cubic RbCdCl3 in Pm-3m by HSE06 -> calculated direct band gap 3.366 eV
CaCdC2O6 in R-3 by PBEsol -> calculated direct band gap 4.337 eV
hexagonal B₆N₅P in P-62m, P = 1.5 GPa by rev-vdW-DF2 -> calculated direct band gap 0.885 eV
rock-salt LiH, uniaxial strain ∥ [110]: -3% by HSE06@PBE -> calculated direct band gap 3.893 eV
tetragonal GeWO₅ in I4mm by HSE06@PBE -> calculated direct band gap 4.129 eV
cubic Cs₂SnI₆ in Fm-3m, (110) biaxial strain, ε = +0.5% by HSE06@PBE -> calculated direct band gap 0.971 eV
rhombohedral MgZn₄S₄Se in R3m, uniaxial strain ∥ [0001]: +4.5% by PBEsol (remark: doubtful: the cell isn't fully relaxed) -> calculated direct band gap 0.987 eV
monoclinic LuScSi₂O₇ in C2, P = 4 GPa by r2SCAN -> calculated direct band gap 5.468 eV
Sn2CSiO8 in C2, +2% biaxial strain in the (100) plane by HSE06@PBE -> calculated direct band gap 4.244 eV
In₆Se₅S, two-dimensional crystal by PBE -> calculated direct band gap 1.563 eV
tetragonal InScN₂ in P-4m2 by revPBE -> calculated direct band gap 2.060 eV
tetragonal SiO₂ in I4₁/amd, uniaxial strain ∥ [100]: -1.6% by HSE06@PBE -> calculated direct band gap 8.638 eV; vs measured: unstrained SiO2 (P42/mnm): optical gap 8.75 eV (single crystal, 290 K, optical absorption threshold)
orthorhombic LaF₃ in Pnma by PBE -> calculated direct band gap 6.320 eV; vs measured: LaF3 (P-3c1): band gap 10.0 eV (approximate value)
triclinic Si₂As₃PO₁₄ in P1, (001) biaxial strain, ε = +1% by HSE06@PBE -> calculated direct band gap 4.572 eV
GaAl2As2Sb in Cm by PBEsol -> calculated direct band gap 0.620 eV
rhombohedral CuBiS₂ in R3m, keeping the CuBiSe₂ lattice by PBE -> calculated direct band gap 0.715 eV; vs measured: unstrained CuBiS2 (Pnma): band gap 1.65 eV (approximate value)
monoclinic Ta₂O₅ in C2/m, -1.5% equibiaxial strain in (001), other strain components zero by optB88-vdW -> calculated direct band gap 2.158 eV; vs measured: unstrained Ta2O5 (Amm2): band gap 4.0 eV (powder, diffuse reflectance)
monoclinic Ga₃AlO₆ in Cm by LDA -> calculated direct band gap 2.781 eV; vs measured: Al0.5Ga1.5O3 (alloy, monoclinic beta, C2/m): band gap 5.15 eV (film, XPS energy loss onset)
monoclinic ScBiO₃ in Cm by PBE -> calculated direct band gap 2.720 eV
monoclinic Al₆PAs₂Sb₃ in Pm by HSE06 -> calculated direct band gap 1.221 eV
rhombohedral Tl₃AsS₃ in R3m, (11-20) biaxial strain, ε = +2% by HSE06@PBE -> calculated direct band gap 1.422 eV
SrPbBr4 in P4/nmm, at 2 GPa by rev-vdW-DF2 -> calculated direct band gap 2.435 eV
rhombohedral YAlO₃ in R-3c by PBEsol0 -> calculated direct band gap 7.481 eV
trigonal TiSn₃S₇Se in P3m1, uniaxial strain ∥ [11-20]: -4.5% by HSE06 -> calculated direct band gap 0.387 eV
trigonal TiSi₃C₄ in P3m1 by HSEsol -> calculated direct band gap 1.815 eV
wurtzite AlP in P6₃mc, uniaxial strain ∥ [1-100]: +2% by HSE06@PBE -> calculated direct band gap 2.925 eV; vs measured: unstrained AlP (F-43m): smallest direct gap 3.6 eV (298 K)
willemite-II Si₃N₄ by PW91 -> calculated direct band gap 4.120 eV; vs measured: Si3N4 (c (cubic), Fd-3m): band gap 4.8 eV
hexagonal K₂Zn₃N₂Te in P6/mmm, P = 0.5 GPa by LDA -> calculated direct band gap 0.862 eV
Cs2NaBiI6 in Fm-3m, -1.5% biaxial strain in the (111) plane by HSE06@PBE -> calculated direct band gap 3.219 eV
GeSb₂Te₄, two-dimensional crystal, uniaxially strained by +2% along a shortest lattice vector by PBE -> calculated direct band gap 0.839 eV
trigonal YScO₃ in P3m1 by PBEsol -> calculated direct band gap 3.865 eV
monoclinic CdSnO₃ in Cm by HSE06@PBE -> calculated direct band gap 1.845 eV; vs measured: CdSnO3 (Pnma): optical gap 3.0 eV (at an unstated temperature)